ZrHfCo₄Si₂Ge₂ (space group Amm2, no. 38) by DFT-LDA -> E_form -0.73 eV/atom
InGaS3 (space group Cm), (010) surface, 5.8 Å film by HSE06@PBE -> calculated bandgap 2.97 eV [experimental value: bulk InGaS3 (P61): band gap 2.73 eV (imaging spectroscopic ellipsometry)]